DFT results

LaSeH (P-6m2) / HSE06 / V/N 19.7 Å^3/atom
Ga$_2$AlB$_2$P$_5$ (R3m), uniaxially strained by +1% along [0001] / TM / computed direct gap E$_g$,dir 0.968 eV
VSnTeS$_2$Se (Cm) / r2SCAN+rVV10 / formation energy per atom -0.57 eV atom⁻¹
L21 NbCo$_2$Al / HSEsol / density of states within about 0.2 eV of the Fermi energy 0.147 states/eV per atom / degree of spin polarisation around E$_F$ 86.89 % / maximum site-projected spin moment 1.333 μB [measured: ordered moment 0.67 μB (for Co)]
MgHF (P4/nmm) / PBEsol+D3 / V/N 9.4 Å^3/atom
HfZr$_2$S$_2$Se$_4$ (P3m1) / rev-vdW-DF2 (remark: without LO-TO splitting) / highest optical phonon frequency at Γ 312 cm-1
Co$_3$AgAl$_3$ (I4mm) / PBEsol / net magnetization 0.50 Bohr magnetons per atom
AuCu$_3$ (Pmm2) / r²SCAN / 589 nm reflectivity 68.88 % / optical constant k at λ = 589 nm 3.681 / optical constant k at λ = 193 nm 1.453